Task: estimate the HSE06 result for Hf3GaN2 (Immm) (remark: without LO-TO splitting).
Answer: highest optical phonon frequency at Γ 520 cm^-1

Q: What does PBEsol+U give for SbCrF6 (R-3) (remark: without LO-TO splitting)?
A: The highest optical phonon frequency at Γ is 541 cm^-1.

Q: What does SevenNet-0 (machine-learned potential) give for Ti₂Pt₂GeSi (R3m) (remark: without LO-TO splitting)?
A: The highest optical phonon frequency at Γ is 261 cm^-1.

Q: What does MACE-MPA-0 (machine-learned potential) give for GeSe2 (I41/amd) (remark: without LO-TO splitting)?
A: The highest optical phonon frequency at Γ is 170 cm^-1.

Q: What does HSE06 give for Sr₂Ca₂Bi₂S (I4/mmm) (uniaxially strained by -4.5% along [001]) (remark: without LO-TO splitting)?
A: The highest optical phonon frequency at Γ is 376 cm^-1.

Q: What does PBEsol give for K₂HfTeO₆ (Fm3̄m) (remark: without LO-TO splitting)?
A: The highest optical phonon frequency at Γ is 828 cm^-1.

Task: estimate the PBEsol result for In₆PAs₂Sb₃ (P3m1) (remark: without LO-TO splitting).
Answer: highest optical phonon frequency at Γ 297 cm^-1

Task: estimate the PBEsol result for SrCdBiF (P4/nmm) (uniaxially strained by +1% along [110]) (remark: without LO-TO splitting).
Answer: highest optical phonon frequency at Γ 218 cm^-1

Q: What does PBEsol give for Hg2Mg4SeTe5 (P3m1) (-1.6% uniaxial strain along [11-20]) (remark: without LO-TO splitting)?
A: The highest optical phonon frequency at Γ is 295 cm^-1.

Q: What does r2SCAN+rVV10 give for BN (Fmm2) (remark: without LO-TO splitting)?
A: The highest optical phonon frequency at Γ is 1373 cm^-1.
In experiments on BN (hexagonal, AA' stacking, P63/mmc), the highest zone-centre phonon is 1366 cm⁻¹ (Raman spectroscopy).

Task: estimate the LDA result for half-Heusler HfRhSb (remark: without LO-TO splitting).
Answer: highest optical phonon frequency at Γ 210 cm^-1

Q: What does r²SCAN give for BaSiO3 (R-3m) (+2.4% biaxial strain in the (11-20) plane, other dimensions held) (remark: without LO-TO splitting)?
A: The highest optical phonon frequency at Γ is 762 cm^-1.

Task: estimate the HSE06 result for blue gold (AuIn₂) (remark: without LO-TO splitting).
Answer: highest optical phonon frequency at Γ 117 cm^-1

Task: estimate the PBEsol result for CaCdZn₂S₄ (Amm2) (uniaxially strained by -0.75% along [100]) (remark: without LO-TO splitting).
Answer: highest optical phonon frequency at Γ 325 cm^-1

Task: estimate the PBEsol result for ordered GaP₀.₈Sb₀.₂ (R3m) (external pressure of 4.5 GPa) (remark: without LO-TO splitting).
Answer: highest optical phonon frequency at Γ 391 cm^-1

Q: What does PBEsol give for Hf2PdIn (P4/mmm) (remark: without LO-TO splitting)?
A: The highest optical phonon frequency at Γ is 155 cm^-1.